Zr3B4C (space group R-3m, No. 166) by r2SCAN, at 300 K with vibrations => vibrationally corrected r²SCAN volume at 300 K 11.10 Å3/atom
MgBe4S5 (space group I-4, No. 82) by r2SCAN, at 300 K with vibrations => vibrationally corrected r²SCAN volume at 300 K 16.06 Å3/atom
BaHo2O4 (space group Pnma, No. 62) by r2SCAN, at 300 K with vibrations => vibrationally corrected r²SCAN volume at 300 K 15.48 Å3/atom
LiPd2Ga3 (space group P-3m1, No. 164) by r2SCAN, at 300 K with vibrations => vibrationally corrected r²SCAN volume at 300 K 14.72 Å3/atom
Zr2BN (space group Cmcm, No. 63) by r2SCAN, at 300 K with vibrations => vibrationally corrected r²SCAN volume at 300 K 12.99 Å3/atom
Dy2Pd3Ga5 (space group Ibam) by r2SCAN, at 300 K with vibrations => vibrationally corrected r²SCAN volume at 300 K 18.31 Å3/atom
KTeOF3 (space group P4_2/n, No. 86) by r2SCAN, at 300 K with vibrations => vibrationally corrected r²SCAN volume at 300 K 17.24 Å3/atom [experiment: volume = 16.71 Å³/atom (diffraction)]
TiTaRe2 (space group Fm-3m) by r2SCAN, at 300 K with vibrations => vibrationally corrected r²SCAN volume at 300 K 15.68 Å3/atom
NaLaS2 (space group I4_1/amd, No. 141) by r2SCAN, at 300 K with vibrations => vibrationally corrected r²SCAN volume at 300 K 26.05 Å3/atom
Zr4Ni4Pb3Bi (space group P-43m) by r2SCAN, at 300 K with vibrations => vibrationally corrected r²SCAN volume at 300 K 20.08 Å3/atom
TlSe-type KInS2 (space group I4/mcm) by r2SCAN, at 300 K with vibrations => vibrationally corrected r²SCAN volume at 300 K 26.25 Å3/atom [experiment: KInS2 (C2/c): volume = 27.91 Å³/atom (diffraction)]
Sr-åkermanite (Sr2MgSi2O7) (space group P-42_1m, No. 113) by r2SCAN, at 300 K with vibrations => vibrationally corrected r²SCAN volume at 300 K 13.99 Å3/atom [experiment: volume = 13.81 Å³/atom (293 K, diffraction)]
delta-NbH2 by r2SCAN, at 300 K with vibrations => vibrationally corrected r²SCAN volume at 300 K 8.04 Å3/atom [experiment: volume = 7.92 Å³/atom (diffraction)]
α-B6O by r2SCAN, at 300 K with vibrations => vibrationally corrected r²SCAN volume at 300 K 7.41 Å3/atom [experiment: volume = 7.34 Å³/atom (diffraction)]
rock salt LaS by r2SCAN+rVV10, at 300 K with vibrations => vibrationally corrected r²SCAN volume at 300 K 25.48 Å3/atom [experiment: volume = 25.08 Å³/atom (diffraction)]
B1 LaSe by r2SCAN+rVV10, at 300 K with vibrations => vibrationally corrected r²SCAN volume at 300 K 28.37 Å3/atom [experiment: volume = 27.65 Å³/atom (diffraction)]
Na2AgP (space group Cmcm, No. 63) by r2SCAN, at 300 K with vibrations => vibrationally corrected r²SCAN volume at 300 K 22.01 Å3/atom
MgAl2S4 (space group I-4, No. 82) by r2SCAN, at 300 K with vibrations => vibrationally corrected r²SCAN volume at 300 K 22.33 Å3/atom [experiment: MgAl2S4 (Pnma): volume = 19.10 Å³/atom (diffraction)]
RbNbWO6 (space group P41) by r2SCAN, at 300 K with vibrations => vibrationally corrected r²SCAN volume at 300 K 15.77 Å3/atom
TbPO4 (space group P21/c) by r2SCAN, at 300 K with vibrations => vibrationally corrected r²SCAN volume at 300 K 11.53 Å3/atom [experiment: TbPO4 (I41/amd): volume = 12.13 Å³/atom (diffraction)]
SnP3 (space group R-3m, No. 166) by r2SCAN, at 300 K with vibrations => vibrationally corrected r²SCAN volume at 300 K 21.57 Å3/atom [experiment: volume = 20.65 Å³/atom (diffraction)]
CoNiBeSi (space group P4/nmm, No. 129) by r2SCAN, at 300 K with vibrations => vibrationally corrected r²SCAN volume at 300 K 9.77 Å3/atom
LaThP2 (space group R-3m, No. 166) by r2SCAN, at 300 K with vibrations => vibrationally corrected r²SCAN volume at 300 K 26.67 Å3/atom
Sc3Be8P8 (space group P-3m1, No. 164) by r2SCAN, at 300 K with vibrations => vibrationally corrected r²SCAN volume at 300 K 14.98 Å3/atom